DFT (LDA) run on Si1 Ti1, (001)-oriented film, t ≈ 10 Å, outermost Si atoms replaced with V (remark: doubtful) finished: vacuum work function = 3.78 eV
DFT-PBEsol run on B1 N1, (110)-oriented film, t ≈ 8 Å, outermost B atoms replaced with In finished: vacuum work function = 3.97 eV
rev-vdW-DF2 run on hcp Y (space group P6₃/mmc, No. 194), (11-20) surface plane, d_slab = 3.6 Å finished: vacuum work function = 2.98 eV; vs measured: Y (hcp, P63/mmc): work function = 3.1 eV (polycrystal)
PBE+D3(BJ) run on S6 Sn1 Ti1 V1 (space group Cm, No. 8), ultrathin sheet, 1-layer finished: vacuum work function = 5.88 eV
DFT-PBE run on Cr1 P2 V1 (space group Imm2, No. 44), (010) surface plane, d_slab = 9.4 Å (remark: doubtful) finished: vacuum work function = 4.75 eV
DFT-PBEsol run on Al6 Co1 (space group I4/mmm, No. 139), (100) surface plane, d_slab = 5.6 Å finished: vacuum work function = 4.21 eV
DFT-PBE run on Hf4 N3 (space group I4/mmm, No. 139), (100) surface plane, d_slab = 6.8 Å finished: vacuum work function = 2.80 eV
DFT-PBEsol run on C, substitutional B dopant (B(C)) in a sheet, doped with 5.56% boron, biaxially strained in-plane by +2% finished: vacuum work function = 5.42 eV
revPBE run on In1 Tl1 (space group R-3m, No. 166), (11-20) surface plane, d_slab = 8.7 Å finished: vacuum work function = 3.20 eV
DFT-r2SCAN run on C1 Hf1 N3 Ti3 (space group R3m, No. 160), (11-20) surface plane, d_slab = 7.7 Å finished: vacuum work function = 3.12 eV
DFT-PBE run on Co2AgCu4 (space group C2/m), (100) surface, 15.8 Å film finished: vacuum work function = 4.51 eV
DFT-PBEsol run on orthorhombic NiGe (space group Pnma), (001) surface, 5.7 Å film finished: vacuum work function = 4.38 eV
DFT-PBE run on Hf2ZrSnSe8, sheet finished: vacuum work function = 5.64 eV
DFT-PBE run on Pt2GeSi (space group Pmn21), (100) surface, 3.7 Å film finished: vacuum work function = 4.83 eV
DFT-PBEsol run on hexagonal WSi₂, (0001) surface plane, d_slab = 4.4 Å finished: vacuum work function = 4.40 eV; vs measured: WSi2 (I4/mmm): work function = 4.7 eV (300 K)
DFT-PBEsol run on Bi4S3Te3, I substituting for S (3-fold site) in a sheet, 1 in 6 (remark: doubtful) finished: vacuum work function = 4.57 eV
DFT-PBE run on Ru, (0001) surface plane, d_slab = 4.2 Å finished: vacuum work function = 5.02 eV; vs measured: work function = 5.52 eV (single crystal, (0001) face, photoemission)
DFT-PBEsol run on Au1 Bi2 (space group Fm-3m, No. 225), (111) surface plane, d_slab = 8.2 Å finished: vacuum work function = 4.09 eV
PBE+rVV10L run on NbNiSi (space group F-43m), (110) surface, 9.8 Å film finished: vacuum work function = 4.64 eV
DFT-r2SCAN run on Zr2Al (space group I4/mcm), (101) surface, 8.5 Å film finished: vacuum work function = 3.61 eV
DFT-PBEsol run on Ru2GeSi (space group P21), (100) surface, 9.5 Å film finished: vacuum work function = 4.67 eV
DFT-PBE run on ordered W₀.₂₅Mo₀.₇₅N (space group P-6m2, No. 187), (11-20) surface plane, d_slab = 7.1 Å finished: vacuum work function = 4.31 eV
DFT-PBE run on ordered Zr₀.₅Ti₀.₅Si, (100)-oriented film, ~7 Å thick, indexed on the ordered crystal's axes, outermost Ti replaced by Co finished: vacuum work function = 4.14 eV
DFT-r2SCAN run on Se2 Zr1, substitutional P impurity at the Se site (P(Se)) in a sheet, x_P = 12.5% finished: vacuum work function = 6.19 eV
DFT-PBEsol run on LaFeSi (space group P4/nmm), (100) surface, 10.1 Å film (remark: doubtful) finished: vacuum work function = 3.23 eV; vs measured: LaFeSi (P4/nmm): work function = 3.2 eV (powder)
DFT-PBE run on C3 Ta2 V1, (001)-oriented film, around 14 Å thick, {110} surface in the parent cubic setting, substitutional Hf on the outermost Ta sites finished: vacuum work function = 3.35 eV
DFT-PBEsol run on Ga1 S1 Se1 Tl1, substitutional Cd impurity at the Tl site (Cd(Tl)) in a sheet, x_Cd = 25% (remark: doubtful) finished: vacuum work function = 5.57 eV
revPBE+D3(BJ) run on Al1 As1 Ba2, (010)-oriented film, ~8 Å thick, indexed on the ordered crystal's axes, outermost Al replaced by Sn finished: vacuum work function = 3.03 eV
DFT (LDA) run on In3P2As (space group I4/mmm), (100) surface, 3.9 Å film (remark: doubtful) finished: vacuum work function = 4.84 eV
DFT-PBE run on Ni3 Ru1 (space group Pmmn, No. 59), (100) surface plane, d_slab = 8.2 Å finished: vacuum work function = 5.11 eV
DFT-PBE run on Mo1 Ta1 (space group Cmmm, No. 65), (100) surface plane, d_slab = 11.2 Å finished: vacuum work function = 3.90 eV
DFT-PBE run on N1 Nb1, (10-10)-oriented film, t ≈ 8 Å, outermost Nb atoms replaced with Mo finished: vacuum work function = 3.77 eV